DFT results

Calculations on Hf4CdGaN2 in P-6m2 with optB88-vdW yield a density of states within about 0.2 eV of the Fermi level of 0.339 states/eV per atom.

Calculations on MgPbSnSe3 in No. 156 (constrained to the MgPbSnS3 lattice) with GGA-PBEsol yield a bulk modulus of 92 GPa.

Calculations on Nb5CrMn4 in No. 123 with GGA-PBEsol yield a lattice constant a of 3.035 Å, a lattice constant c of 15.19 Å, a density of 8.739 g/cm³, a mean distance to the nearest neighbour of 2.625 Å, a shortest distance from Cr to its first shell of neighbours of 2.636 Å and a longest distance from Cr to its first shell of neighbours of 2.636 Å.

With GGA-PBEsol, we obtain for CrV3C2N2 in No. 187 a net magnetic moment of 0.06 μB per atom.

Calculations on W7Ge in I4/mmm with GGA-PBEsol yield a volume of 15.5 Å³ per atom.

Calculations on C10H7Br2NO3S in No. 2 with rVV10 yield a formation energy of -0.29 eV per atom.

Calculations on 1T-platinum diselenide in No. 164 (+0.75% (0001) biaxial strain) with rev-vdW-DF2 (remark: without LO-TO splitting) yield a highest zone-center phonon frequency of 211 cm⁻¹.

With BEEF-vdW, we obtain for PtNi2 in No. 164 a volume of 13.0 Å³ per atom.

Calculations on ZrTaFe3Co in No. 160 with PET-OMat-S (machine-learned potential) yield a formation energy of -0.23 eV per atom.

Calculations on Pd3Ag2Pb in No. 65 with LDA yield a density of states within about 0.2 eV of the Fermi level of 0.280 states/eV per atom.

With HSE06+D3, we obtain for C10H4F2O2S in No. 62 a computed smallest direct gap of 4.672 eV.

Calculations on YMn2Co2 in No. 139 (-1% (110) biaxial strain) with r²SCAN (remark: doubtful) yield a strain normal to the (110) plane of 0.764 %.

With PET-OMat-S (machine-learned potential), we obtain for Ru2Ni2Ge3Si in No. 6 a lowest optical phonon at the zone centre (negative if imaginary) of 97.80 cm⁻¹.

Calculations on Ni8Ga in I4/mmm with r²SCAN yield a net magnetic moment of 0.47 μB per atom.

Calculations on Pb2SeBr2 in No. 166 with rev-vdW-DF2 yield a hole mass (harmonic mean over directions) of 0.523 m_e, a shear modulus (Hill average) of 10.90 GPa, a Young's modulus (Hill average) of 27.97 GPa, an elastic constant C11 of 45.62 GPa and an elastic constant C12 of 14.22 GPa.

Calculations on davemaoite (calcium metasilicate) in No. 221 (uniaxial strain ∥ [001]: -4.5%) with LDA (VWN) yield a computed band gap of 4.13 eV.

Calculations on monoclinic gallium(III) sulfide in No. 9 with GGA-PBEsol yield a volume of 21.6 Å³ per atom. Measurements on it find a volume of 21.34 Å³/atom (294 K, diffraction).

With r²SCAN, we obtain for SrPbCu4O6 in No. 12 a computed band gap of 0.00 eV.

With optB86b-vdW, we obtain for Cs2ScI5 in No. 123 (uniaxial strain ∥ [001]: +0.75%) (remark: doubtful) a mean electron effective mass of 3.08 electron masses.

With BLYP, we obtain for Sc3HfCd4 in No. 123 a formation energy of -0.17 eV per atom.

Calculations on nickel molybdate in No. 63 (spin spiral with a rotation angle of 90°) with GGA-PBEsol yield a net magnetic moment of 0.00 μB per atom.

Calculations on RbKCsP in P63mc with HSE06 yield a formation energy of -0.14 eV per atom.

Calculations on Ca2Pt2Al in No. 71 (uniaxial strain ∥ [001]: +1.5%) with GGA-PBEsol yield a density of states within about 0.2 eV of the Fermi level of 0.432 states/eV per atom, an energy relative to the unstrained cell of 1.122 meV/atom and a uniaxial stress, positive in tension of 1.258 GPa.

With GGA-PBEsol, we obtain for ZrMoCrN3 in No. 44 a formation energy of -0.79 eV per atom.